Simulation summary

Fe₅Ni (P4/mmm), +3% axial strain in the [001] direction
functional: PBEsol
remark: not the ground state
computed bandgap: 0.00 eV

SrBrCl (F-43m)
functional: PET-OMAD-S (machine-learned potential)
compression modulus: 34 GPa

alpha-SnS (Pnma), -3.6% biaxial strain in the (010) plane, other dimensions held
functional: HSE06
computed lowest direct bandgap: 1.337 eV
observed: unstrained SnS (Pnma): smallest direct gap = 1.23 eV (20 K, photoreflectance)

In₅PAs₄ (I-4m2), +2.4% biaxial strain parallel to (001)
functional: SevenNet-l3i5+D3(BJ) (machine-learned potential)
lowest zone-center optical phonon frequency (negative if imaginary): 43.15 cm-1

CaHgBr₂ (R-3m), cell parameters taken from CaHgI₂
functional: HSE06
computed bandgap: 3.95 eV

Hg₄BeSe₂Te₃ (Imm2)
functional: r2SCAN
E_form: -0.25 eV/atom

NaYSeTe (R3m)
functional: r2SCAN
computed bandgap: 1.65 eV

CdHgS₂ (R3m)
functional: DD-r2SCANH
computed lowest direct bandgap: 1.138 eV

V3Mo (Fm-3m)
functional: LAK
atomic volume: 14.4 A^3/atom

Hf₄GaGeC₂ (P-6m2)
functional: PET-OMat-S (machine-learned potential)
elastic constant C44: 103.7 GPa
Poisson's ratio (Voigt–Reuss–Hill average): 0.231
polycrystalline longitudinal elastic wave velocity vl: 4.800 km/s
vt (polycrystal): 2.839 km/s
Debye temperature (elastic): 369.9 K

Ba₂MgAl₇ (P-4m2)
functional: PBEsol
E_form: -0.23 eV/atom

CaAgLaGa (F-43m)
functional: PBEsol+D3
lowest zone-center optical phonon frequency (negative if imaginary): 82.17 cm-1

InGaBAlP₄ (Pm)
functional: vdW-DF2
E_form: -0.27 eV/atom

GeTi₂SiSb₂ (P-4m2)
functional: PET-OMat-S (machine-learned potential)
atomic volume: 18.6 A^3/atom

MgCdZn₂Te₄ (I-42m)
functional: LDA
remark: doubtful: it includes the strain energy of another functional's geometry
E_form: -0.49 eV/atom

Pt₂SnPdSe₈ (P-1)
functional: r2SCAN+D3(BJ)
atomic volume: 22.1 A^3/atom

BiAlO₃ (Cm)
functional: PBEsol
E_form: -2.15 eV/atom

SnMg₃O₄ (P-4m2)
functional: PBEsol
lowest zone-center optical phonon frequency (negative if imaginary): -112.8 cm-1

Ga3Al3Sb4As2 (P3m1)
functional: WC
computed bandgap: 0.23 eV

Mg2CoSn (P63/mmc), +2% uniaxial strain along [11-20]
functional: PBEsol
atomic volume: 18.0 A^3/atom

Cd₂CuZnO₄ (P-42m)
functional: MS-B86bl
remark: doubtful: the cell and its end members may not have kept one structure
excess enthalpy over a mechanical mixture of P-43m Cd₃ZnO₄ and P-43m Cu₃ZnO₄: 9.663 meV per atom

3R-MoSe₂
functional: rVV10
atomic volume: 21.3 A^3/atom

InAl2As2P (Pm)
functional: HSE06
computed bandgap: 2.21 eV

Ca₂ZrSnN₄ (P2/m), at 2 GPa
functional: r2SCAN
remark: without LO-TO splitting
highest optical phonon frequency at Γ: 631 cm-1

SrMgAg₂Zn₂ (P-3m1)
functional: PET-OMat-S (machine-learned potential)
atomic volume: 22.3 A^3/atom

Na₂Li₂SSe (P4mm)
functional: mTASK
remark: doubtful
directional harmonic mean hole mass ⟨1/mh*⟩⁻¹: 0.947 m_0

SrPdZn₂In (Imm2)
functional: HSE06
atomic volume: 22.4 A^3/atom

matlockite-type BaFI (P4/nmm)
functional: SCAN
computed lowest direct bandgap: 4.526 eV

AgCuHgSiS₄ (I-4)
functional: PBEsol
elastic constant C13: 66.03 GPa
elastic constant C33: 90.97 GPa
elastic constant C44: 30.08 GPa
Poisson's ratio (Voigt–Reuss–Hill average): 0.362
polycrystalline longitudinal elastic wave velocity vl: 4.443 km/s
vt (polycrystal): 2.063 km/s

KHCl2 (I4/mcm)
functional: r2SCAN
lowest zone-center optical phonon frequency (negative if imaginary): 58.61 cm-1
mean clamped-ion dielectric constant: 2.458
static refractive index n(0) averaged over directions: 1.568
refractive index difference ne − no: -0.128

Ti₅Ta (P-62m)
functional: PET-OMAD-S (machine-learned potential)
atomic volume: 16.9 A^3/atom

Ag₅BrI₄ (I4/mmm), +2% biaxial strain parallel to (110)
functional: DSH+SOC
computed lowest direct bandgap: 3.477 eV